DFT results

| Crystal | Space group | System | Method | Remark | Result | experiment |
|---|---|---|---|---|---|---|
| NbSiC<sub>2</sub> | P6<sub>3</sub>mc | - | PET-OMat-S (machine-learned potential) | - | shear modulus (Hill average) 77.72 GPa; Young's modulus (Hill average) 204.4 GPa; elastic constant C11 327.1 GPa; elastic constant C12 128.5 GPa; elastic constant C13 83.69 GPa; elastic constant C33 409.9 GPa | - |
| ZrWTe<sub>4</sub> | - | two-dimensional crystal | PBE | - | mean distance to the nearest neighbour 2.790 Å; height between the outermost atoms 3.878 Å; lattice constant a 3.696 Å; lattice constant b 6.450 Å; mean distance from the Zr site to its 6 nearest neighbours 2.892 Å | - |
| VMoSe<sub>4</sub> | P-6m2 | - | rev-vdW-DF2 | - | lattice constant a 3.310 Å; lattice constant c 12.81 Å; density 6.318 g/cm³; mean distance to the nearest neighbour 2.515 Å | - |
| Cd<sub>3</sub>SeTe<sub>2</sub> | P3m1 | P = 1.5 GPa | HSE06@PBE | - | calculated smallest direct gap 1.121 eV | - |
| AlRu<sub>2</sub>Nb | P4/mmm | - | r2SCAN | - | density of states within about 0.2 eV of the Fermi level 0.272 states/eV per atom | - |
| ruthenium(IV) oxide | P4<sub>2</sub>/mnm | - | PET-OMat-S (machine-learned potential) | - | bulk modulus 258 GPa | bulk modulus = 270 GPa |
| CaCu5 | F-43m | - | PET-MAD-S 1.6 (machine-learned potential) | - | volume 14.3 Å³ per atom | - |
| LaSi2TaO8 | I-4m2 | - | MACE-MPA-0 (machine-learned potential) | - | formation energy -3.02 eV per atom | - |
| Ba3Mn2O8 | R-3m | - | PBEsol | - | volume 15.1 Å³ per atom | volume = 15.53 Å³/atom (295 K, diffraction) |
| wurtzite indium(III) arsenide | - | - | HSE06 | - | calculated band gap 0.18 eV | InAs (wurtzite, P63mc): band gap = 0.44 eV (nanostructure, 300 K, polarized photocurrent spectroscopy) |
| SnHfS<sub>2</sub>Se<sub>2</sub> | P3m1 | - | PBE | - | calculated band gap 0.62 eV | - |
| PdCo<sub>2</sub>Fe | P2/m | - | EAM (force field) | without LO-TO splitting | highest zone-center phonon frequency 282 cm⁻¹ | - |
| ordered Si<sub>0.5</sub>Sn<sub>0.5</sub> | P6<sub>3</sub>/mmc | - | GFN1-xTB (tight binding) | - | energy relative to the P-3m1 structure -123.4 meV/atom | - |
| Zr<sub>2</sub>MgO<sub>5</sub> | Cmcm | - | rigid-ion Morse (force field) | - | bulk modulus 162 GPa | - |
| NbTa<sub>5</sub> | P2/m | (001) biaxial strain, ε = +0.5% | SevenNet-0 (machine-learned potential) | - | volume 18.3 Å³ per atom | - |
| TiZrHf<sub>2</sub>O<sub>8</sub> | Cmmm | - | r2SCAN | - | hole mass (harmonic mean over directions) 2.057 m_e | - |
| Heusler GaMnCo<sub>2</sub> | - | - | SevenNet-l3i5 (machine-learned potential) | - | volume 11.7 Å³ per atom | - |
| CsCl-type CdSc | - | - | LDA | - | density of states within about 0.2 eV of the Fermi level 1.159 states/eV per atom; mean Fermi velocity 2.925 10⁵ m/s | - |
| CaBa<sub>3</sub>N<sub>2</sub>O | P4/mmm | - | MACE-MPA-0 (machine-learned potential) | - | elastic constant C44 20.05 GPa; Poisson's ratio (Hill average) 0.301; longitudinal speed of sound in a polycrystal 4.070 km/s; transverse speed of sound in a polycrystal 2.171 km/s; elastic Debye temperature 247.4 K | - |
| spinel Rh<sub>2</sub>CuS<sub>4</sub> | - | - | PET-OMat-S (machine-learned potential) | - | volume 17.1 Å³ per atom | volume = 16.76 Å³/atom (diffraction) |
| Zr3NbN4 | Cmmm | - | PBE | - | density of states within about 0.2 eV of the Fermi level 0.378 states/eV per atom | - |
| WTiO<sub>5</sub> | Amm2 | (001) biaxial strain, ε = -2.4% | RPBE | - | density of states within about 0.2 eV of the Fermi level 0.084 states/eV per atom | - |
| Pb2Cd3ZnSe6 | P4/mmm | - | PBEsol | - | density of states within about 0.4 eV of the Fermi level 0.201 states/eV per atom | - |
| Hf<sub>2</sub>SrBaO<sub>6</sub> | P4/mmm | strained +6.75% in shear between [001] and [110] | HSE06@PBE | - | calculated smallest direct gap 5.258 eV | - |
| hcp rhodium metal | - | +0.8% strain applied along the [11-20] axis | MEAM (force field) | - | volume 13.8 Å³ per atom | unstrained Rh (Fm-3m): volume = 13.75 Å³/atom (diffraction) |
| Ti<sub>2</sub>PbBaO<sub>6</sub> | Pmm2 | - | HSE06 | - | calculated smallest direct gap 3.486 eV | - |
| TaHfGe<sub>2</sub>Si<sub>2</sub> | C2 | using the TiTaGe<sub>2</sub>Si<sub>2</sub> cell parameters | PBEsol | - | mean distance to the nearest neighbour 2.570 Å; mean distance from the Hf site to its 14 nearest neighbours 2.881 Å | - |
| cubic SrRuO3 | Pm-3m | - | PET-OMat-S (machine-learned potential) | - | bulk modulus 150 GPa | SrRuO3 (Pnma): bulk modulus = 171.7 GPa (polycrystal, 97% dense, ultrasonic pulse-echo) |
| Nb<sub>3</sub>TiHf<sub>2</sub>N<sub>6</sub> | P3m1 | +3% strain applied along the [11-20] axis | LDA | - | density of states within about 0.4 eV of the Fermi level 0.406 states/eV per atom; energy relative to the unstrained cell 9.811 meV/atom; uniaxial stress, positive in tension 10.04 GPa | - |
| 3C-SiC | F-43m | at 4 GPa | PBEsol+D3(BJ) | - | volume 10.0 Å³ per atom | SiC (F-43m) at ambient pressure: volume = 10.35 Å³/atom (diffraction) |
| Al<sub>2</sub>CuCo<sub>2</sub>Ir | P-4m2 | - | MACE-MPA-0 (machine-learned potential) | not the ground state | formation energy 0.05 eV per atom | - |
| bismuth telluride iodide | P2<sub>1</sub>/c | - | PET-OMAD-S (machine-learned potential) | doubtful: it includes the strain energy of another functional's geometry | formation energy -0.37 eV per atom | BiTeI (P3m1): formation enthalpy = -82.58 kJ/mol (298 K, EMF data of Aliev and Babanly 2008) |